## Zr6Ni2ON [C2/m]
GGA-PBEsol results
calculated band gap: 0.00 eV

## zinc-blende BP [#216], applied [110]–[001] shear of +4.5%
HSE results
calculated band gap: 1.63 eV
experimental value: unstrained BP (F-43m): band gap 2.0 eV (300 K)

## L12 SnNi3 [#221]
AM05 results
calculated band gap: 0.00 eV
experimental value: SnNi3 (P63/mmc): band gap 0 eV (metallic, no gap)

## Zn3HgS2Se2 [#6]
HSE results
calculated band gap: 1.82 eV

## L12 Pt3Sn [Pm-3m], -1% biaxial strain in the (001) plane
GGA-PBEsol results
calculated band gap: 0.00 eV

## CdMgSSe [#156], +2% isotropic strain within the (0001) plane
HSE results
calculated band gap: 2.30 eV

## InB3N4 [Cm], +1% biaxial strain in the (001) plane, other dimensions held
r²SCAN results
calculated band gap: 1.00 eV

## scandium tantalum oxide (Sc3TaO7) [#20]
TASK results
calculated band gap: 4.48 eV

## RhBa4AsBrCl [#10]
DFT-LDA results
calculated band gap: 0.83 eV

## intermetallic ZrAlGa2 [#123], at the lattice parameters of ZrZnGa2
HSE results
calculated band gap: 0.00 eV

## ordered Cd0.2Hg0.8Se [#44]
TPSS results
calculated band gap: 0.00 eV

## lead hafnium zirconium oxide (Pb2HfZrO6) [#1]
RS-DDH results
remark: doubtful: the cells may differ in a second way, such as a distortion that only some of them made, so their differences needn't come from the stated change
calculated band gap: 4.05 eV

## monoclinic Cu2SiS3
evGW0@r²SCAN results
calculated band gap: 2.11 eV
experimental value: band gap 2.56 eV (powder)

## zirconium titanium vanadium silicide (ZrTiV2Si2) [#99]
r²SCAN results
calculated band gap: 0.00 eV

## intermetallic Ta3W2Mo [#35]
DFT-LDA results
calculated band gap: 0.00 eV

## Mn4ZnS2Te3 [#160], at the lattice parameters of ZnCd4S2Te3
HSE results
calculated band gap: 0.99 eV

## HfAlScMgN4 [#10]
HSE results
calculated band gap: 1.55 eV

## ordered Sn0.125Si0.875 [#121], -2% isotropic strain within the (001) plane
LMBJ results
calculated band gap: 0.80 eV

## intermetallic WRhNi4 [#216]
HISS results
calculated band gap: 0.00 eV

## lead silicide (PbSi3) [#187]
r²SCAN results
calculated band gap: 0.00 eV

## palladium nickel silicide (PdNiSi2) [#123]
vdW-DF-cx results
calculated band gap: 0.00 eV

## ZrSn2S6 [R-3]
HSE06+D3(BJ) results
calculated band gap: 1.25 eV

## GaAlIn4P4Sb2 [#1]
DD-r²SCANH results
calculated band gap: 0.97 eV

## chalcopyrite MgSiAs2 [I-42d]
DFT-LDA results
calculated band gap: 1.05 eV
experimental value: band gap 1.83 eV

## Zr2TiS3Se3 [#156]
HSE06+D3(BJ) results
calculated band gap: 0.98 eV

## intermetallic W3Ta [#223]
HSEsol results
calculated band gap: 0.00 eV

## Lu2HfN3 [P-3m1], on the lattice of Y2HfN3
r²SCAN results
calculated band gap: 0.00 eV

## potassium thallium indium bromide (KTl2InBr4) [#10]
HSE results
calculated band gap: 2.49 eV

## yttrium palladium germanide (YPd5Ge) [#123]
HSE results
calculated band gap: 0.00 eV

## scandium sulfide (Sc2S3) [#70]
r²SCAN0 results
calculated band gap: 2.78 eV
experimental value: band gap 2.8 eV

## intermetallic CaRuZn2 [#123]
HSE results
calculated band gap: 0.00 eV

## CuSrTeF [#129]
HSE results
calculated band gap: 2.57 eV